Computed values

At the GW (G0W0 from r2SCAN) level, Pb2ZnS2Se in Cmc21 shows a computed lowest direct bandgap of 2.124 eV.
According to HLE16, SnC2N2Te2 in P-1 has a harmonic average of the effective mass of holes over crystal directions of 0.827 mₑ.
At the DFT-HSE06 level, CuAlSSe in Pc (P1 order with 50% unlike pairs) shows a computed energy band gap of 2.75 eV.
At the rVV10 level, C10H8I2N2Pt in C2/c (at 2 GPa) shows a mean atomic volume of 11.6 Å³/atom. As measured, C10H8I2N2Pt (C2/c) at ambient pressure has a volume of 13.24 Å³/atom (295 K, diffraction).